{"compound": "AuMgSb", "space_group": "F-43m, No. 216", "system": "using the MgPtSb cell parameters", "method": "r²SCAN+SOC", "theoretical E_gap [eV]": 0.0}
{"compound": "Ag2CaSe4", "space_group": "I41/a, No. 88", "method": "WC", "remark": "doubtful: the average over energy may be far from the value at the Fermi level itself, and can even change the other way", "D(E) averaged from about 0.4 eV below to about 0.4 eV above E_F [states/eV per atom]": 0.340}
{"compound": "magnesium indium oxide", "space_group": "Cmcm, No. 63", "method": "PBEsol", "remark": "without LO-TO splitting", "top zone-centre optical mode [1/cm]": 604}
{"compound": "ordered Sn0.125Ge0.75Si0.125", "space_group": "P3m1, No. 156", "system": "1 GPa", "method": "r2SCAN", "remark": "without LO-TO splitting", "top zone-centre optical mode [1/cm]": 374}
{"compound": "SnPb5Te6", "space_group": "P-3m1, No. 164", "method": "r2SCAN", "remark": "doubtful", "electron effective mass m* [m0]": 0.15}
{"compound": "1T-zirconium(IV) sulfide", "space_group": "P-3m1, No. 164", "measured": "thermal conductivity = 2.22 W/(m K)", "method": "PET-OMAD-S+D3(BJ) (machine-learned potential)", "Tr(κ_L)/3 at 300 K [W/m·K]": 12.52, "phonon thermal conductivity perpendicular to the c-axis at 300 K [W/m·K]": 16.39, "κ_L along the c axis at 300 K [W/m·K]": 4.790, "average lattice thermal conductivity of the isotopically pure crystal at 300 K [W/m·K]": 12.84}
{"compound": "AlGa2In2As5", "space_group": "R3m, No. 160", "system": "using the In2Ga2AlP5 cell parameters", "method": "GW (G0W0 from HSE06)", "theoretical E_gap [eV]": 1.7}
{"compound": "AgNi2InSb", "space_group": "P3m1", "method": "HSE06", "theoretical E_gap [eV]": 0.0}
{"compound": "fergusonite yttrium niobate", "measured": "volume = 12.22 Å³/atom (diffraction)", "method": "PET-OMat-S (machine-learned potential)", "volume per atom [A^3/atom]": 13}
{"compound": "Pd3Te2", "space_group": "R32, No. 155", "method": "HSE06", "theoretical E_gap [eV]": 0.0}
{"compound": "HP3-silicon disulfide", "method": "PBEsol", "second-order elastic constant C44 [GPa]": 32.63, "Poisson's ratio from the Hill-averaged bulk and shear moduli": 0.211, "longitudinal sound velocity v_l (polycrystalline) [km/s]": 4.739, "transverse sound velocity v_t of the polycrystalline aggregate [km/s]": 2.870, "θ_D from the mean sound velocity [K]": 338.8}
{"compound": "SnTi2O6", "space_group": "Ima2, No. 46", "method": "r2SCAN", "remark": "doubtful: two programs disagree under PBEsol", "volume per atom [A^3/atom]": 18}
{"compound": "1T-HfSe2", "space_group": "P-3m1", "measured": "band gap = 1.1 eV", "method": "r²SCAN+rVV10", "theoretical E_gap [eV]": 0.8}
{"compound": "V3CrSe8", "space_group": "P-3m1", "method": "PBEsol+DMFT", "theoretical E_gap [eV]": 0.0}
{"compound": "ordered Cd0.75Zn0.25Se", "space_group": "R3m, No. 160", "system": "3 GPa", "method": "HSE06", "lattice parameter a [angstrom]": 4.184, "cell parameter along the c axis [angstrom]": 41.36, "mass per unit volume [g cm⁻³]": 5.709, "avg. NN distance r_NN [angstrom]": 2.544, "minimum distance from Se to its nearest neighbors [angstrom]": 2.429, "distance from selenium to the furthest atom in its first coordination sphere [angstrom]": 2.612}
{"compound": "Cd2InTlF4Cl2", "space_group": "I4mm, No. 107", "system": "2 GPa", "method": "r²SCAN-L", "volume per atom [A^3/atom]": 20}
{"compound": "magnesium metagermanate ilmenite", "system": "biaxially strained by -1.5% in the (10-10) plane", "method": "rigid-ion Morse (force field)", "strain energy E_s [meV/atom]": 5.082, "mean in-plane normal stress in the tension-positive convention [GPa]": -5.631}
{"compound": "SnZnPb2Te4", "space_group": "R3m, No. 160", "method": "PET-MAD-S 1.6 (machine-learned potential)", "volume per atom [A^3/atom]": 33}
{"compound": "SrBa3AsSbBr2", "space_group": "Pm, No. 6", "method": "PET-MAD-S 1.6 (machine-learned potential)", "transverse sound velocity v_t of the polycrystalline aggregate [km/s]": 1.850, "θ_D from the mean sound velocity [K]": 179.4}
{"compound": "Nb3Mo3AgAl", "space_group": "R3", "method": "PBEsol", "remark": "doubtful", "basal-plane ρ_e-ph at 300 K [μΩ-cm]": 152.5, "300 K lattice-scattering resistivity along c [μΩ-cm]": 125.9, "EPC constant λ": 1.111, "mean free path of electrons at 300 K [nm]": 1.151}
{"compound": "GaGeO3", "space_group": "P-31m, No. 162", "method": "PBEsol", "shear modulus (VRH average) [GPa]": 57.94, "Hill Young's modulus E_H [GPa]": 151.1, "second-order elastic constant C11 [GPa]": 280.4, "second-order elastic constant C12 [GPa]": 97.63, "second-order elastic constant C13 [GPa]": 68.07}
{"compound": "Au3Ru", "space_group": "Cmmm, No. 65", "system": "using the RuRh3 cell parameters", "method": "PBEsol", "D(E) averaged from about 0.2 eV below to about 0.2 eV above E_F [states/eV per atom]": 0.795, "mean Fermi speed [10⁵ m/s]": 3.926, "Drude ħω_p (rms average over x, y and z) [eV]": 6.269, "direction-averaged ρλ [10⁻¹⁶ Ω m²]": 7.032}
{"compound": "Rb2AgBi", "space_group": "Cmcm", "method": "LDA", "transverse sound velocity v_t of the polycrystalline aggregate [km/s]": 1.175, "θ_D from the mean sound velocity [K]": 119.3}
{"compound": "Cu2HgSiSSe3", "space_group": "Cm", "method": "HSE06", "theoretical smallest valence-to-conduction band gap at the same k-point [eV]": 1.164, "hole effective mass m_h* harmonically averaged over directions [m0]": 0.330}